First-principles data

vanadium(V) oxide (P-1) was studied in rVV10, where its lattice parameter a equals 4.282 Å, its b-axis lattice constant equals 6.622 Å and its c-axis lattice parameter equals 6.723 Å.

Within HSE06, Ba4Zn2BiSb3 (Cm) is found to have a calculated Eg of 0.66 eV.

Cd on the In site in Sr3MgIn (C2/c) (substituted fraction x = 1/6) was studied in PBEsol, where its electronic density of states near the Fermi level (within about 0.4 eV) equals 0.772 states/eV per atom.

A neutral In vacancy (12-fold site) in HfCoIn5 (P4/mmm) (28-atom supercell, referenced to the pure elements) was studied in HSE06 (remark: doubtful: it includes the strain energy of another functional's geometry), where its E_form equals 0.25 eV.

Within r2SCAN+SOC, Gd2CuO4 (I4/mmm) is found to have a total magnetic moment per atom of 1.98 μB per atom.

Within r2SCAN, Y2InP (R-3m) is found to have an electronic density of states near the Fermi level (within about 0.4 eV) of 0.440 states/eV per atom.

Within HSE06, neutral interstitial Sb in Sr2Pd4P3Sb (P-4m2) (30-atom supercell, referenced to the pure elements) (remark: doubtful: it includes the strain energy of another functional's geometry) is found to have an E_form of 0.52 eV.

Neutral interstitial La in Mg4La2NiAu (Amm2) (32-atom supercell, referenced to the pure elements) was studied in HSE06 (remark: doubtful: it includes the strain energy of another functional's geometry), where its E_form equals 2.62 eV.

Cr on the Mn site in MnIr2Co (P4/mmm) (substituted fraction x = 1/8) was studied in PBEsol, where its substitution energy equals -0.19 eV.

Neutral Cu in an interstitial position in barium metaniobate (C2/m) (27-atom host supercell) was studied in DD-r2SCANH, where its calculated largest energy gap near the Fermi level equals 2.478 eV, its calculated electronic gap between occupied and empty levels equals 1.673 eV, its net magnetic moment of the simulation cell (spin only) equals 0.999 μB and its highest spin magnetic moment among all atomic sites equals 0.656 μB. When undoped BaNb2O6 (C2221) is measured, the band gap is 3.84 eV (powder, diffuse reflectance).

Within PBEsol, Cl on the F site (site 1 of 2) in a sheet of PdTaF6 (substituted fraction x = 1/24) is found to have a substitution energy of 1.70 eV.

Within r2SCAN, In5PAs3Sb (Imm2) is found to have a lattice parameter a of 4.360 Å, a b-axis lattice constant of 4.360 Å, a c-axis lattice parameter of 30.70 Å, a crystal density of 5.415 g/cm³, an average nearest-neighbor distance of 2.649 Å and a min. internuclear distance of 2.596 Å.

Hf3Zr4TiN8 (R-3m) was studied in r2SCAN, where its electronic density of states near the Fermi level (within about 0.4 eV) equals 0.332 states/eV per atom.

Within PBEsol, Li substituting for In in rock-salt InSe (Fm-3m) (1 in 16) is found to have an electronic density of states near the Fermi level (within about 0.4 eV) of 0.391 states/eV per atom.

A neutral S vacancy (site 6 of 8) in TaWV2S8 (P3m1) (36-atom host supercell) was studied in r2SCAN+D3(BJ), where its electronic density of states near the Fermi level (within about 0.4 eV) equals 0.350 states/eV per atom, its spin polarisation near the Fermi level equals -19.25 %, its net magnetic moment of the simulation cell (spin only) equals 5.315 μB and its highest spin magnetic moment among all atomic sites equals 0.967 μB.

Within r2SCAN, a neutral Se-on-Pd antisite (next to 6 Se) in Pd3Se4 (R-3m) (28-atom cell, Pd-rich) (remark: doubtful: it includes the strain energy of another functional's geometry) is found to have an E_form of 2.40 eV.